Computed values

Compound  Space group  System  Method  Remark  Result  measured
Hf₂TaNbC₄  C2/m  biaxially strained by +3% in the (001) plane, cell otherwise fixed  PBEsol  -  computed energy band gap 0.00 eV  -
ordered Mg₀.₅Zn₀.₅O  Cm  Cm ordering, 54% unlike pairs  rigid-ion Morse (force field)  -  atomic volume 11.8 A^3/atom  -
MoReSe₄  P6̄m2  constrained to the MoReS₄ lattice  LDA  doubtful  N(E) within ~0.2 eV of EF 0.419 states/eV per atom  -
TiNi₄Al  F4̄3m  -  r²SCAN+rVV10  doubtful: it includes the strain energy of another functional's geometry  formation enthalpy -0.40 eV atom⁻¹  -
In4PAs3  P-43m  +1.6% uniaxial strain along [111], other dimensions held  MS2  -  E_strain 2.405 meV per atom; stress along the uniaxial loading direction (positive for tension) 1.770 GPa  -
ordered V₃Si₀.₅Ge₀.₅  P6̄m2  -  PET-OMAD-S (machine-learned potential)  -  lowest ω_opt(Γ) (< 0 if imaginary) -105.8 cm^-1  -
delta3-MoN  -  +2.25% [0001] uniaxial strain  PBE  -  atomic volume 10.2 A^3/atom  unstrained MoN (P63mc): volume 10.01 Å³/atom (diffraction)
HgB2CGe  Pmn21  -  RPBE  -  N(E) within ~0.2 eV of EF 0.231 states/eV per atom  -
ordered InAs₀.₅Sb₀.₅  P4̄m2  under biaxial strain of -0.75% in the (100) plane  PBE  -  E_strain 0.931 meV per atom; average in-plane stress (tensile positive) -0.618 GPa  -
Ba₂SnTiO₆  Amm2  -  rigid-ion Morse (force field)  doubtful  atomic volume 13.4 A^3/atom  -
1T-PtSe₂  P3̄m1  -2.4% [11̄00] uniaxial strain  PBE+D3(BJ)  -  atomic volume 19.7 A^3/atom  unstrained PtSe2 (P-3m1): volume 20.18 Å³/atom (diffraction)
InI  Cmcm  -0.8% [010] uniaxial strain  rev-vdW-DF2  doubtful  directional harmonic mean hole mass ⟨1/mh*⟩⁻¹ 0.268 m0  -
HfVGe₂  R3̄m  -  LDA (VWN)  -  magnetic moment 0.00 μB/atom  -
ordered NbAs₀.₅P₀.₅  Pc  -0.75% [001] uniaxial strain  B3LYP  -  computed energy band gap 0.00 eV  -
IrCo₂NiSi₈  R3m  -  PET-OMat-S (machine-learned potential)  -  bulk modulus 147 GPa  -
Mg₃Zn₅Se₂Te₆  R3m  -  LDA  -  formation enthalpy -0.61 eV atom⁻¹  -
Mg₂TiSiO₆  Cm  -  r2SCAN  -  formation enthalpy -3.11 eV atom⁻¹  -
ordered MnSe₀.₅Te₀.₅  R3̄m  sheared by +3.6% between the [112̄0] and [11̄00] axes  PBE  -  largest atomic spin magnetic moment 4.129 μB  -
VNb₂N₃  C2/m  -  PBEsol  -  atomic volume 9.9 A^3/atom  -
ordered Cd₀.₅Mg₀.₅F₂  Cmmm  -  PBE+U  -  atomic volume 13.6 A^3/atom  -
Ge₂InGaTe₅  P3m1  under biaxial strain of -1% in the (0001) plane  rev-vdW-DF2  -  lattice parameter a 4.159 angstrom; cell length c 16.80 angstrom; density 6.385 g cm⁻³; mean nearest-neighbor separation 2.878 angstrom; smallest first-neighbour distance of germanium 2.898 angstrom; d_max from Ge to its first coordination shell 3.017 angstrom  -
PtIr3GeSi3  Pm  -  r2SCAN  doubtful: it includes the strain energy of another functional's geometry  formation enthalpy -0.66 eV atom⁻¹  -
Li₂RhInO₄  P3̄m1  -  PBEsol  doubtful  conduction-band effective mass 0.61 m0  -
L1₀-ordered AuAg  -  biaxially strained by +1% in the (100) plane, cell otherwise fixed  EAM (force field)  -  E_strain 2.975 meV per atom; average in-plane stress (tensile positive) 2.752 GPa  -